When hexagonal LiO (P63/mmc) (+1.5% [1-100] uniaxial strain) is calculated with r2SCAN meta-GGA, the cell volume per atom is 8.0 Å3/atom. In experiments on unstrained LiO (P63/mmc), the volume is 8.47 Å³/atom (diffraction). We ran HSE06 hybrid DFT on TaAs (I41md) (-2% [100] uniaxial strain) and found that its cell volume per atom is 17.1 Å3/atom. When Mg2MoO4 (C2/c) is calculated with r2SCAN meta-GGA, the cell volume per atom is 16.0 Å3/atom. When Mo4Cu3 (Fmmm) (+3.6% [001] uniaxial strain) is calculated with PET-OMAD-S (machine-learned potential), the cell volume per atom is 13.9 Å3/atom.